Q: What does PBEsol give for the copper beryllium selenide Cu6BeSe2 in P-4m2?
A: The calculated energy band gap is 0.00 eV.

Task: estimate the HSE06 result for the lithium bismuth selenide LiBiSe2 in R-3m.
Answer: calculated energy band gap 1.57 eV

Task: estimate the DD-r²SCANH with spin-orbit coupling result for W2TeSeS2 in Pm.
Answer: calculated energy band gap 1.31 eV

In experiments on CsI (Pm-3m), the band gap is 6.0 eV (approximate, undoped).
Q: What does r2SCAN give for rock salt cesium iodide?
A: The calculated energy band gap is 4.48 eV.

Task: estimate the r2SCAN result for Ag2SiTe3 in Cc.
Answer: calculated energy band gap 0.61 eV

Q: What does PBEsol give for intermetallic Nb3Tc4In2 in I4/mmm?
A: The calculated energy band gap is 0.00 eV.

As measured, Ge2SeS (alloy, Pnma) has a band gap of 1.28 eV (optical absorption).
Q: What does optB86b-vdW give for Ge2SeS in P2_1/m?
A: The calculated energy band gap is 0.10 eV.

Q: What does HSE06 give for the copper beryllium gallium oxide CuBe3GaO5 in R3m?
A: The calculated energy band gap is 3.75 eV.

Q: What does r²SCAN+rVV10 give for CuCo2P2N5 in Cmc21?
A: The calculated energy band gap is 1.25 eV.

Q: What does HSE06+D3 give for WMo2Se2S4 in P3m1?
A: The calculated energy band gap is 1.06 eV.

Q: What does G0W0 with spin-orbit coupling give for NbO2I in Ama2?
A: The calculated energy band gap is 2.15 eV.

Q: What does HSE06 give for ZnInNS in R3m?
A: The calculated energy band gap is 0.85 eV.

Q: What does DD-r²SCANH with spin-orbit coupling give for chalcopyrite BeGeAs2?
A: The calculated energy band gap is 1.21 eV.

Q: What does DD-r²SCANH with spin-orbit coupling give for Hg4Ga2Te6IBr in P1?
A: The calculated energy band gap is 1.55 eV.

Q: What does HSE06 give for Rb6PdGe2S8 in C2/m?
A: The calculated energy band gap is 2.73 eV.

Experimentally, Ag (Fm-3m) has a band gap of 0 eV (a metal, no gap).
Task: estimate the r2SCAN result for Ag in Fm-3m.
Answer: calculated energy band gap 0.00 eV

Task: estimate the r2SCAN result for zirconium germanate (ZrGeO4) in Cmmm.
Answer: calculated energy band gap 1.99 eV

Q: What does G0W0 with spin-orbit coupling give for Cs3AgAl4O8 in Cmcm?
A: The calculated energy band gap is 4.53 eV.

Q: What does HSE06 give for Cs4Hg3ZnGa4Te12 in C2/c?
A: The calculated energy band gap is 1.81 eV.

Task: estimate the HSE06 result for K2NaGaSb2 in Ibam.
Answer: calculated energy band gap 1.09 eV

Task: estimate the GW (G0W0@HSE06) result for alpha-magnesium hydride in P4_2/mnm (start: HSE06).
Answer: calculated energy band gap 6.54 eV

Q: What does HSE06 give for BaY2S4 in Pnma?
A: The calculated energy band gap is 2.69 eV.

Task: estimate the HSE06 result for the hafnium titanium vanadium oxide Hf2Ti2V2O13 in Cmm2.
Answer: calculated energy band gap 2.81 eV

Task: estimate the HSE06 result for PaMnCSb in P4/nmm.
Answer: calculated energy band gap 0.71 eV